Computed values

crystal, symmetry, case, theory, remark, result, experiment
W-Mo compound WMo2, "Fd-3m, cubic", -, PBEsol+DMFT, -, maximum long-time d-shell magnetic moment in the paramagnetic phase 0.090 μB; maximum instantaneous local moment of a d shell 1.741 μB; quasiparticle mass enhancement 1.044, -
In4Al3P6As, "R3m, rhombohedral", -, DFT-PBEsol, doubtful, conduction-band effective mass 0.38 m₀, -
Heusler FeCo2Ga, -, -1.5% uniaxial strain along [111], DFT-r2SCAN, -, atomic volume 11.3 Å³ per atom, unstrained FeCo2Ga (Fm-3m): volume 11.80 Å³/atom (diffraction)
AlB2, P6/mmm, +1% uniaxial strain along [0001], OFR2, -, computed band-gap energy 0.00 eV, -
ordered Cd0.5Zn0.5S, "I-42d, tetragonal", -, PET-OMAD-S (machine-learned potential), -, atomic volume 21.8 Å³ per atom, -
WSTe, Pm, -, PET-OMAD-S+D3(BJ) (machine-learned potential), -, atomic volume 20.2 Å³ per atom, -
YAgTe2, P2/m, -, PET-OMat-S+D3(BJ) (machine-learned potential), -, lowest q = 0 optical phonon frequency ν_opt (minus sign if imaginary) 30.72 cm^-1, -
K2CdO2, I4/mmm, -, MACE-MPA-0 (machine-learned potential), without LO-TO splitting, ω_max(Γ) 610 cm^-1, -
GeSb2Se4, "R-3m, rhombohedral", -1.5% uniaxial strain along [0001], DFT-HSE06, -, computed smallest direct gap 0.320 eV, -
zirconium niobium vanadium nitride ZrNbVN3, "Cm, monoclinic", on the lattice of TaNbVN3, DFT-r2SCAN, -, λep 0.309; electron mean free path λ (300 K) 4.910 nm, -
beryllium cadmium zinc selenide BeCd2Zn2Se5, "Imm2, orthorhombic", -, DFT-PBEsol, -, atomic volume 23.3 Å³ per atom, -
HfTa, Fd-3m, -, SCAN+rVV10, -, N(E) within ~0.2 eV of EF 1.496 states/eV per atom; mean Fermi speed 4.578 10⁵ m/s, -